Calculated properties

Within TASK, Si2C3 in C2/m (+2% uniaxial strain along [100]) is found to have a calculated band gap E$_g$ of 1.39 eV. UPd5Al2 in I4/mmm (+2.25% biaxial strain in the (110) plane) was studied in vdW-DF-cx, where its calculated band gap E$_g$ equals 0.00 eV. Within r²SCAN, Mg$_2$CdAuZn$_4$ in #6 is found to have a calculated band gap E$_g$ of 0.00 eV. Within WC, Sn3GeSe4 in R3m (+1% uniaxial strain along [0001]) (remark: doubtful: the gap is so narrow that the bands may be crossed or inverted) is found to have a calculated band gap E$_g$ of 0.10 eV. Ti$_6$TlInN$_2$ in #123 was studied in vdW-DF2, where its calculated band gap E$_g$ equals 0.00 eV. Within WC, CsK3S2 in P-4m2 is found to have a calculated band gap E$_g$ of 1.97 eV. ScPb$_2$TaO$_6$ in #14 (at 6 GPa) was studied in B3PW91, where its calculated band gap E$_g$ equals 4.04 eV. Zr$_4$Nb$_5$ in #164 (lattice fixed to that of Ta$_4$Nb$_5$) was studied in GGA-PBEsol, where its calculated band gap E$_g$ equals 0.00 eV. Cs$_2$K$_2$ZnBi$_2$ in #166 was studied in GGA-PBEsol, where its calculated band gap E$_g$ equals 0.58 eV. Within HISS, HgCr$_2$O$_4$ in #141 ((100)-plane biaxial strain: -3%, cell clamped out of plane) is found to have a calculated band gap E$_g$ of 3.89 eV. Within LDA, tetragonal Cu$_2$CdGeSe$_4$ (ε$_{biax}$ = -3% in the (100) plane) is found to have a calculated band gap E$_g$ of 0.00 eV. In experiments on unstrained Cu2CdGeSe4 (stannite, I-42m), the band gap is 1.29 eV (300 K, indirect). Within LDA, TiRhCoPb in #216 (remark: not the ground state) is found to have a calculated band gap E$_g$ of 0.00 eV. Ti$_8$InC$_4$ in #87 was studied in r²SCAN, where its calculated band gap E$_g$ equals 0.00 eV. Within HSE12, WCo4Rh4 in Cm is found to have a calculated band gap E$_g$ of 0.00 eV. Within HSE, Zr$_2$PdMn$_3$Al$_2$ in #156 (FM state) is found to have a calculated band gap E$_g$ of 0.00 eV. Within GGA-PBEsol, SrCo2GeP in Fmm2 (Fmm2 order) is found to have a calculated band gap E$_g$ of 0.00 eV. Ag$_4$AlGa$_3$Se$_8$ in #5 was studied in HSE, where its calculated band gap E$_g$ equals 1.62 eV. CBrN in P4/nmm (at 0.5 GPa) was studied in DD-PBE0, where its calculated band gap E$_g$ equals 8.45 eV. Within r²SCAN, Ga$_3$Al$_2$P$_4$Sb in #44 (ε$_{biax}$ = +4.5% in the (001) plane) is found to have a calculated band gap E$_g$ of 0.91 eV. CH$_3$Br in #14 was studied in HSE06+D3(BJ), where its calculated band gap E$_g$ equals 5.63 eV. Sn2WMoS8 in P3m1 (-1.5% uniaxial strain along [1-100]) was studied in r²SCAN0 (remark: doubtful: the step to a band edge, which was taken from another method's bands, may not hold here), where its calculated band gap E$_g$ equals 0.96 eV. In2S3 in R-3c (+3.6% shear strain between [11-20] and [1-100]) was studied in r²SCAN, where its calculated band gap E$_g$ equals 0.98 eV. When unstrained In2S3 (beta, tetragonal, I41/amd) is measured, the band gap is 2.0 eV (single crystal, optical absorption). CsGaTe$_2$ in #40 ([100]–[001] shear strain: +2.25%) was studied in HLE17, where its calculated band gap E$_g$ equals 1.92 eV. Zn$_4$Pb$_3$Se$_3$Te$_4$ in #160 (lattice fixed to that of Zn$_4$Hg$_3$Se$_3$Te$_4$) was studied in GGA-PBEsol, where its calculated band gap E$_g$ equals 0.24 eV.